First-principles data

Task: estimate the rVV10 result for TlCl$_{2}$Br [Cm] (remark: doubtful).
Answer: hole mass (harmonic mean over directions) 2.579 m_e

Task: estimate the PET-OMAD-S (machine-learned potential) result for intermetallic Sc$_{5}$ZrRu$_{6}$ [Immm].
Answer: volume 16.0 Å³/atom

Q: What does MS1 give for In$_{3}$AlN$_{3}$As [P3m1]?
A: The density of states within about 0.4 eV of the Fermi level is 0.065 states/eV per atom.

Q: What does vdW-DF-C09 give for the (1 1 0) facet of intermetallic MgPd$_{5}$Ag$_{4}$ [P4/mmm] (8.9 Å film) (remark: doubtful: it includes the strain energy of another functional's geometry)?
A: The surface energy is 1.61 J/m2.

Task: estimate the LDA result for the neutral selenium vacancy in Al$_{2}$SSe$_{2}$ [Imm2] (45-atom cell, from the pure elements) (remark: doubtful: it includes the strain energy of another functional's geometry).
Answer: formation energy 3.68 eV

Task: estimate the LDA result for the (0 1 0) facet of Au$_{3}$Ge$_{2}$ (gold germanide) [P$\bar{1}$] (5.3 Å film).
Answer: density of states within about 0.2 eV of the Fermi level 0.390 states/eV per atom

Q: What does r²SCAN give for Al$_{7}$P$_{4}$Sb$_{3}$ [R3]?
A: The lattice constant a is 10.78 Å and the lattice constant c is 9.990 Å.

Q: What does r²SCAN+rVV10 give for Pb substituting for In (site 1 of 6) in In3AlN4 [P3m1] (1 in 18)?
A: The substitution energy is 2.16 eV.

Task: estimate the r²SCAN result for the (1 0 1) facet of ordered Hf$_{2}$Sn$_{0.5}$Ge$_{0.5}$ [P4/mcc] (6.3 Å film).
Answer: surface energy 1.84 J/m2

Q: What does r²SCAN+SOC give for the neutral rhodium self-interstitial in Lu$_{4}$Rh$_{7}$Ge$_{6}$ (lutetium rhodium germanide) [Im$\bar{3}$m] (34-atom cell, from the pure elements) (remark: doubtful: it includes the strain energy of another functional's geometry)?
A: The formation energy is 2.57 eV.

Q: What does HSE give for the neutral nitrogen vacancy (site 2 of 2) in Sc$_{10}$Ge$_{4}$N$_{3}$ [I4/mmm] (34-atom cell)?
A: The density of states within about 0.4 eV of the Fermi level is 0.541 states/eV per atom.

Task: estimate the HSE result for the (0 0 1) facet of La$_{2}$CrO$_{6}$ (lanthanum chromium oxide) [C2/c] (12.0 Å film).
Answer: computed smallest direct gap 3.321 eV
Measurements on bulk La2CrO6 (C2/c) find a band gap of 2.39 eV (powder, diffuse reflectance absorption edge).

Task: estimate the r²SCAN+rVV10 result for the (11$\bar{2}$0) facet of intermetallic RuRhCoAl$_{3}$ [P3m1] (4.1 Å film).
Answer: net magnetic moment 0.34 μB/atom

Q: What does HSE give for gallium incorporated on the aluminum sublattice (5-fold site) in intermetallic Ti$_{2}$CoCu$_{3}$Al$_{2}$ [Pm] (1 in 8)?
A: The density of states within about 0.4 eV of the Fermi level is 0.427 states/eV per atom.

Task: estimate the r²SCAN-L result for the (001) surface of Ba2AgO4 [I4/mmm] (19.3 Å film).
Answer: work function 3.46 eV

Q: What does MACE-MPA-0 (machine-learned potential) give for the neutral magnesium vacancy in Ca$_{4}$Mg$_{3}$H$_{14}$ (calcium magnesium hydride) [P31m] (63-atom cell, from the pure elements)?
A: The formation energy is 2.59 eV.

Q: What does LDA give for the (010) surface of Cd4HgS4Te [Imm2] (8.5 Å film)?
A: The ionization energy is 5.50 eV.

Task: estimate the GGA-PBEsol result for antimony incorporated on the tin sublattice (next to 2 Ge and 2 Sn) in ordered Si$_{0.5}$Ge$_{0.25}$Sn$_{0.25}$ [Pmm2] (1 in 8).
Answer: density of states within about 0.4 eV of the Fermi level 0.196 states/eV per atom

Task: estimate the GGA-PBEsol result for Cd$_{2}$HgSTe$_{2}$ [I$\bar{4}$m2].
Answer: bulk modulus 47 GPa

Task: estimate the HSE result for U$_{4}$SbPN$_{4}$ [Cmmm].
Answer: density of states within about 0.4 eV of the Fermi level 0.296 states/eV per atom, spin polarisation near the Fermi level 98.41 % and largest spin moment on one atom 1.363 μB

Q: What does GGA-PBEsol give for a neutral Hf vacancy in La2Hf3O9 [I23] (28-atom cell, from the pure elements)?
A: The formation energy is 15.05 eV.

Q: What does LDA give for intermetallic Hf$_{2}$WAlGa$_{2}$ [C2/m] (remark: doubtful: it includes the strain energy of another functional's geometry)?
A: The formation energy is -0.35 eV/atom.

Q: What does r²SCAN give for Na2TaBiO6 [R3]?
A: The lattice constant a is 5.572 Å and the lattice constant c is 13.82 Å.

Task: estimate the r²SCAN result for Al$_{4}$P$_{2}$BiAs [I$\bar{4}$].
Answer: transverse speed of sound in a polycrystal 3.266 km/s and elastic Debye temperature 377.2 K